At the DFT (PBE) level, LaTaTe (space group P4/nmm) (at 8 GPa) shows a mean atomic volume of 26.3 A^3/atom.
At the DFT (PBEsol) level, rock-salt ZrN (space group Fm-3m) shows a mean atomic volume of 11.8 A^3/atom. Experimentally, it has a volume of 11.99 Å³/atom (diffraction).
At the AM05 level, AsGaIn<sub>3</sub>P<sub>3</sub> (space group Pmm2) shows a mean atomic volume of 25.2 A^3/atom.
According to DFT (PBEsol), In<sub>2</sub>Se<sub>4</sub>Zn (space group I-4) (+1% (001) biaxial strain) has a mean atomic volume of 26.7 A^3/atom. Experimentally, unstrained In2Se4Zn (I-4) has a volume of 26.60 Å³/atom (diffraction).